Calculated properties

- α-MoSi2, neutral Si vacancy defect (Vac_Si), supercell of 27 atoms: DFT (PBEsol) density of states within about 0.4 eV of the Fermi energy 0.374 states/eV per atom
- HfZr2CN2 [P-3m1, No. 164]: DFT (PBEsol) bulk elastic modulus 258 GPa
- BiSbTe3 [R3m]: HSE06 hybrid DFT calculated lowest direct band-gap energy E_dir 0.559 eV
- (10-10) RhCo2 surface [P-3m1, No. 164], 11.3 Å slab: SevenNet-0 (machine-learned potential) specific surface energy 2.11 J/m^2
- ordered HfTa0.5Nb0.5C2 [P4/mmm, No. 123]: RPBE calculated bandgap energy 0.00 eV
- PdNi7Ge4Si4 [Pm, No. 6], Pb substituting for Ge (Pb_Ge) (next to 6 Ni and 2 Si), x_Pb = 25%: r2SCAN meta-GGA density of states within about 0.4 eV of the Fermi energy 0.320 states/eV per atom
- Bi3Se4 [R-3m, No. 166]: rVV10 (remark: doubtful: it includes the strain energy of another functional's geometry) formation enthalpy -0.30 eV atom⁻¹ [experimental value: formation enthalpy -204.5 kJ/mol (powder, 298 K, EMF of concentration cells)]
- SnSe2 [Fd-3m, No. 227]: r2SCAN meta-GGA average volume per atom 27.2 Å^3/atom [experimental value: SnSe2 (P-3m1): volume 25.64 Å³/atom (diffraction)]
- (100) HfSiSe surface [P4/nmm, No. 129], 5.3 Å slab: revPBE WF 4.68 eV
- Ba2Bi2O2Se3 [C2/m, No. 12], S substituting for Se (S_Se) (6-fold site), 1 of 9 replaced: DFT (PBEsol) ΔE_sub 0.01 eV
- CaF2-type CoSi2, Cu substituting for Co (Cu_Co), 1 of 8 replaced: DFT-LDA ΔE_sub 1.54 eV
- (11-20) PbCdSeTe surface [R3m, No. 160], 8.7 Å slab: DFT-LDA electron affinity 3.76 eV
- ordered PbSe0.75S0.25 [Pm-3m, No. 221]: DFT-LDA average volume per atom 26.8 Å^3/atom
- GeO2 [P6422, No. 181]: vdW-DF-cx formation enthalpy -1.50 eV atom⁻¹ [experimental value: GeO2 (phase not stated): formation enthalpy -535 kJ/mol]
- MoSe2, neutral Mo vacancy defect (Vac_Mo) in a sheet, supercell of 36 atoms: DFT (PBEsol) WF 4.97 eV
- TaNb3AsP3 [Cm], Ge substituting for P (site 3 of 3), 1 in 9: r2SCAN meta-GGA unit-cell parameter a 12.01 angstrom, lattice constant b 3.379 angstrom, unit-cell parameter c 6.764 angstrom, doped-site bond distance d_avg, averaged over the 6 nearest neighbours 2.599 angstrom, ΔV/V (per-atom volumes) 0.938 %
- (001) CsSbO2 surface [C2/c, No. 15], 4.7 Å slab: BLYP+D3 specific surface energy 0.34 J/m^2
- PtTe [R-3m], (11-20) surface, 5.9 Å film: DFT (PBE) mean NN distance 2.622 angstrom, film thickness measured between the outermost atomic centers 4.869 angstrom, shortest nearest-neighbor distance 2.601 angstrom
- CdCl2-type CoCl2, sheet, layer count 1: DFT (PBE) total magnetic moment per atom 1.00 μB per atom
- ordered Hf0.75Zr0.25N [Pm-3m, No. 221], Sn substituting for Zr (Sn_Zr), 1 of 4 replaced: DFT (PBE) density of states within about 0.4 eV of the Fermi energy 0.315 states/eV per atom
- IrSbS [Pmn21], (110) surface, 12.1 Å film: LAK calculated lowest direct band-gap energy E_dir 0.543 eV
- anti-CdCl2-type Cs2O [R-3m], (11-20) surface, 4.1 Å film: r²SCAN+D4 calculated bandgap energy 1.04 eV [experimental value: bulk Cs2O (R-3m): band gap 1.65 eV (powder, 4.2 K, optical absorption)]
- Ni2GeSi [Pmc21]: DFT-LDA unit-cell parameter a 3.362 angstrom, lattice constant b 5.599 angstrom, unit-cell parameter c 5.184 angstrom, theoretical density 7.424 g/cm³, mean NN distance 2.273 angstrom, shortest nearest-neighbor distance 2.250 angstrom
- TiO2, (001) film, about 9 Å thick, with Se for the outermost O: DFT-LDA density of states within about 0.2 eV of the Fermi energy 0.517 states/eV per atom, spin polarisation near the Fermi level 46.14 %, highest spin moment of any atom 0.222 μB
- MgCd2S3 [Cm]: r2SCAN meta-GGA average volume per atom 24.4 Å^3/atom
- CoNiAl2 [Fm-3m, No. 225], Fe substituting for Co (Fe_Co), 1 of 8 replaced: DFT (PBE) unit-cell parameter a 5.759 angstrom, doped-site bond distance d_avg, averaged over the 8 nearest neighbours 2.490 angstrom, ΔV/V (per-atom volumes) 0.051 %
- (11-20) beta-KBiS2 surface, 10.2 Å slab: PBE0@PBE electron affinity 2.64 eV
- (0001) SnO2 surface [P3221, No. 154], 6.3 Å slab: SevenNet-0 (machine-learned potential) specific surface energy 0.70 J/m^2
- (11-20) LiBSe2 surface [P3m1, No. 156], 8.8 Å slab: HSE06@PBE electron affinity 2.77 eV
- HgZnSeTe [R3m], Cu substituting for Hg, 1 in 7: PBE+D3(BJ) (remark: doubtful: it includes the strain energy of another functional's geometry) ΔE_sub 0.95 eV
- OsSb2 [Pnnm], (100) surface, 6.0 Å film: r2SCAN meta-GGA WF 4.65 eV
- zincblende SnC: DFT (PBEsol) highest zone-center phonon frequency of the computed cell 633.8 cm⁻¹